Q: What does MACE-MPA-0 (machine-learned potential) give for zinc telluride [F-43m] (biaxial ε$_{∥}$ = +2.25%, (001) plane)?
A: The strain energy E$_{s}$ is 4.952 meV per atom and the mean in-plane stress σ$_{∥}$ (positive = tensile) is 1.159 GPa.

Task: estimate the DFT-PBEsol result for Al$_{2}$N$_{3}$Sc [Immm] (remark: without LO-TO splitting).
Answer: highest phonon wavenumber at q = 0 (without LO–TO splitting) 667 cm⁻¹

Task: estimate the SevenNet-0 (machine-learned potential) result for BiO$_{6}$Sr$_{2}$Ti [P4/mmm].
Answer: G$_{Hill}$ 69.83 GPa, Young's modulus E in the Hill approximation 176.5 GPa, elastic modulus C$_{11}$ 250.2 GPa, elastic modulus C$_{12}$ 54.48 GPa, elastic modulus C$_{13}$ 64.35 GPa and elastic modulus C$_{33}$ 255.5 GPa

Q: What does DFT-PBE give for Al$_{2}$NbTi [Pmmm]?
A: The E$_{form}$ is -0.36 eV atom⁻¹.

Task: estimate the DFT-PBEsol result for Co$_{4}$NbW [F-43m] (-0.75% [110] uniaxial strain).
Answer: magnetic moment 0.12 Bohr magnetons per atom

Task: estimate the DFT-PBEsol result for Mg$_{3}$Sn [Pm-3m].
Answer: atomic volume 22.0 Å³/atom

Q: What does SevenNet-0 (machine-learned potential) give for GeN$_{4}$Si$_{2}$ [Imma] (biaxial ε$_{∥}$ = +0.8%, (001) plane)?
A: The lowest ω$_{opt}$(Γ) (< 0 if imaginary) is 162.3 cm⁻¹.

Q: What does PET-OMat-S (machine-learned potential) give for SiC [P3m1]?
A: The atomic volume is 10.9 Å³/atom.
Experiment gives SiC (R3m) a volume of 10.36 Å³/atom (diffraction).

Task: estimate the DFT-PBEsol result for Mg3ZnO4 [Pm-3m] (at 20 GPa).
Answer: cell parameter a 4.093 angstrom, density ρ 4.897 g/cm³, avg. NN distance r$_{NN}$ 2.047 angstrom, shortest center-to-vertex distance in the O coordination polyhedron 2.047 angstrom, longest O–neighbour distance in the first coordination sphere 2.047 angstrom and change in cell volume -9.248 %

Task: estimate the MACE-MPA-0 (machine-learned potential) result for O$_{6}$Si$_{2}$Ti [C2] (ε = -3.6% along [010], all other strain components zero).
Answer: strain energy E$_{s}$ 4.460 meV per atom and axial stress under uniaxial loading (tensile positive) -2.664 GPa

Task: estimate the DFT-HSE06 result for a 2D slab of HfMoS$_{4}$ (remark: doubtful: this k-mesh is coarse for a metal).
Answer: work function φ 6.04 eV

Q: What does DFT-PBE give for CoIn$_{2}$Ni [P4/mmm]?
A: The electronic DOS in a window of about ±0.2 eV centered on the Fermi energy is 0.535 states/eV per atom, the Fermi-surface average of v$_{F}$ is 4.818 10⁵ m/s, the near-E$_{F}$ spin polarization is -5.37 % and the max. atomic spin moment m$_{s}$ is 0.599 Bohr magnetons.

Q: What does r2SCAN+D3(BJ) give for Bi$_{2}$Sb$_{4}$Te$_{9}$ [P-3m1]?
A: The cell parameter a is 4.315 angstrom, the unit-cell edge length c is 31.11 angstrom, the density ρ is 6.797 g/cm³, the avg. NN distance r$_{NN}$ is 3.054 angstrom, the shortest center-to-vertex distance in the Te coordination polyhedron is 3.007 angstrom and the longest Te–neighbour distance in the first coordination sphere is 3.240 angstrom.

Q: What does DFT-PBEsol give for AlAsGaIn$_{2}$N$_{3}$ [Cm] (remark: without LO-TO splitting)?
A: The highest phonon wavenumber at q = 0 (without LO–TO splitting) is 643 cm⁻¹.

Task: estimate the HSE06@PBE result for a sheet of Ga2SeS (+1% biaxial strain in its plane) (remark: doubtful).
Answer: electron affinity (EA) 3.74 eV

Task: estimate the DFT-r2SCAN result for CrMoO$_{6}$ [Amm2].
Answer: atomic volume 14.2 Å³/atom